First-principles data

HSE06 gives 3C-SiC in F-43m (-3% uniaxial strain along [001], other dimensions held) a computed minimum direct band gap of 5.775 eV. In the lab, unstrained SiC (3C, F-43m) shows a smallest direct gap of 6.0 eV (298 K). r2SCAN gives rock-salt LiBr in Fm-3m a computed minimum direct band gap of 5.931 eV. Experiment gives it a band gap of 7.6 eV (rock salt, mostly low-temperature values). HSE06@PBE predicts that tetragonal SiS2 (fixed GeS2 cell) has a computed minimum direct band gap of 4.335 eV. vdW-DF-cx gives KMgCl3 in Pm-3m a computed minimum direct band gap of 4.792 eV. GW (G₀W₀@PBEsol) gives B1 PbS a computed minimum direct band gap of 0.766 eV. Experiment gives PbS (Fm-3m) a smallest direct gap of 0.41 eV (rocksalt, 300 K, direct). HSE06@PBE gives LiBGeO4 in I-4 (at 3 GPa) a computed minimum direct band gap of 7.017 eV. HSE06 predicts that cubic BAs in F-43m, no. 216 (under biaxial strain of -1.2% in the (111) plane) has a computed minimum direct band gap of 3.972 eV. Experimentally, unstrained BAs (zinc blende, F-43m) has a smallest direct gap of 4.12 eV (300 K, spectroscopic ellipsometry). PBEsol0 predicts that GaScYN3 in P3m1, no. 156 has a computed minimum direct band gap of 3.627 eV. HSE06@PBE gives rutile SnO2 in P42/mnm, no. 136 (+4.5% biaxial strain parallel to (001), zero out-of-plane strain) a computed minimum direct band gap of 1.946 eV. Experiment gives SnO2 (P42/mnm) a band gap of 3.6 eV (n-type). HSE06 predicts that Al2AsSb in P-4m2, no. 115 (uniaxial ε_[001] = +2.4%, ε⊥ = 0) has a computed minimum direct band gap of 1.387 eV. GW (G₀W₀@LDA) gives fluorite-type SrCl2 in Fm-3m (at 0.5 GPa) a computed minimum direct band gap of 8.133 eV. Experiment gives SrCl2 (Fm-3m) at ambient pressure a band gap of 7.5 eV. GW (G₀W₀@LDA) predicts that zinc-blende InP in F-43m (at 1.5 GPa) has a computed minimum direct band gap of 1.368 eV. When InP (zinc-blende, F-43m) at ambient pressure is measured, the band gap is 1.29 eV.